Simulation summary

orthorhombic tetraindium triselenide (Pnnm), (110) slab, 9.3 Å film; TPSS; ionization energy 4.6 eV
trigonal ordered Cd0.5Zn0.5O (P3m1), (11-20) slab, 10.1 Å film; HSE03; computed band gap 1.8 eV
CuPt-ordered In0.5Ga0.5P; PBEsol; lattice parameter a 3.998 Å; c-axis lattice parameter 19.68 Å
orthorhombic ordered Ag2S0.5Se0.5 (Amm2), Sb-for-S substitution, 1 in 4; PET-OMat-S (machine-learned potential); ΔE_sub 1.1 eV
SnSiC2 (P-4m2), neutral Sn vacancy, 32-atom cell, from the pure elements; MS2 (remark: doubtful: it includes the strain energy of another functional's geometry); formation enthalpy 5.1 eV
AuCuSn2 (Imm2), (010) surface, 5.2 Å film; PBEsol; N(E) within ~0.2 eV of EF 0.622 states/eV per atom
CoCu (P-6m2), (11-20) surface, 3.7 Å film; PBE; net magnetic moment μ 0.9 Bohr magnetons per atom
vacancy-ordered double perovskite cesium hexachlorostannate(IV); LDA; average volume per atom 27 Å³/atom; vs experimental value: volume 30.77 Å³/atom (diffraction)
tetragonal AgCuO (P4322); PBEsol; computed Eg (direct) 0.289 eV
anti-litharge cuprous iodide, 2D form, 3 layers; r²SCAN+D3(BJ); direction-averaged hole mass mh (harmonic mean) 0.580 m0
Fe2CoNi (P4/mmm), (110) surface, 4.1 Å film; BLYP (remark: doubtful: the cells may differ in a second way, such as a distortion that only some of them made, so their differences needn't come from the stated change); N(E) within ~0.2 eV of EF 0.727 states/eV per atom; near-EF spin polarization -61.21 %
hexagonal tantalum diselenide (P63/mmc), 2D form, 4 layers; rVV10; WF 5.5 eV; vs experimental value: TaSe2 (P63/mmc): work function 5.5 eV (film, 4 layers, in-situ ultraviolet photoemission)
Co3V2Si4 (P-3m1), neutral Co vacancy (next to 8 Si), 36-atom cell; PBEsol; mean radial displacement of the defect's first coordination shell (positive outward) -0.018 Å; largest displacement of a host atom 0.068 Å
hexagonal ordered Ta0.75Nb0.25C (P-6m2), O-for-C substitution (next to 5 Ta), 1 in 16; r2SCAN (remark: doubtful); ΔE_sub -1.7 eV
ZnTiO2Cl2 (Pmm2), sheet, 1 layer; MACE-MPA-0+D3(BJ) (machine-learned potential); cleavage energy Ecl 0.2 J m-2
chalcopyrite MgSiAs2 (I-42d), neutral Si interstitial, 32-atom cell, from the pure elements; SevenNet-l3i5 (machine-learned potential); formation enthalpy 1.9 eV
monoclinic Hf2CoNi3Si4 (Cm), (010) slab, 7.4 Å film; r2SCAN (remark: doubtful: the cells may differ in a second way, such as a distortion that only some of them made, so their differences needn't come from the stated change); WF 4.6 eV
TaMoN2 (P3), In substituting for Mo (site 2 of 3), 1 in 9; PBEsol; ΔE_sub 2.4 eV
InAlN2 (Pmc21), Cd substituting for In, under +0.8% of biaxial strain in the (001) plane (on the ordered crystal's own axes), 1 in 8; revPBE+D3(BJ) (remark: doubtful: it includes the strain energy of another functional's geometry); ΔE_sub 2.2 eV
cubic Ti4PdPt3Si4 (P-43m); AM05; direction-averaged hole mass mh (harmonic mean) 0.778 m0
SmOCl (P4/nmm), (100) surface, 3.9 Å film; PBEsol (remark: doubtful: the cell isn't fully relaxed); ionization energy 5.7 eV
monoclinic Sn2ZnO3 (C2/m), (100) slab, 4.4 Å film; PBEsol; ionization energy 4.8 eV
W3MoSe4Te2S2 (Pm); HSEsol (remark: doubtful: it includes the strain energy of another functional's geometry); E_mix (ref. W3MoSe4Te4 and W3MoSe4S4, both Pm) 15.61 meV/atom
trigonal NiCuSb2 (P-3m1), (11-20) slab, 6.1 Å film; PBEsol; γ_surf 1.0 J m-2
orthorhombic tantalum(V) oxide (Cmmm), (010) slab, 6.5 Å film; LDA; E_vac − E_CBM 4.1 eV; vs experimental value: Ta2O5 (phase not stated): electron affinity 3.2 eV
TiAl2 (Cmmm), neutral O interstitial, 36-atom cell; PBE; N(E) within ~0.4 eV of EF 0.479 states/eV per atom
orthorhombic tridymite (silicon dioxide) (C2221), (110) slab, 4.4 Å film; SevenNet-0 (machine-learned potential); γ_surf 0.5 J m-2; vs experimental value: SiO2 (phase not stated): mean surface energy 0.287 J/m²
AlB2-type magnesium diboride, (11-20) slab, 7.6 Å film; LDA; γ_surf 2.8 J m-2
Ge2SiC (Cm); PBEsol; average volume per atom 17 Å³/atom
orthorhombic Nb2CuAl (Pmmm), neutral Nb antisite on the Al site, 32-atom cell; PBEsol; mean radial displacement of the defect's first coordination shell (positive outward) -0.001 Å; largest displacement of a host atom 0.082 Å
Ga2Al2P3As (Amm2), neutral As vacancy, 32-atom cell, from the pure elements; PBEsol; formation enthalpy 3.3 eV
rhombohedral BiSbTe3 (R3m), 2D form, 3 layers; PBE+rVV10L (remark: doubtful); E_vac − E_CBM 4.5 eV